Q: What does r²SCAN give for SSeW (P6̄m2, #187)?
A: The calculated bandgap is 0.93 eV.
In experiments on SSeW (P3m1), the optical gap is 1.9 eV (film, 1 layer, 0 K, photoluminescence).

Q: What does WC give for MnO (R-3m)?
A: The calculated bandgap is 0.99 eV.
Experiment gives MnO (Fm-3m) a band gap of 3.6 eV (298 K).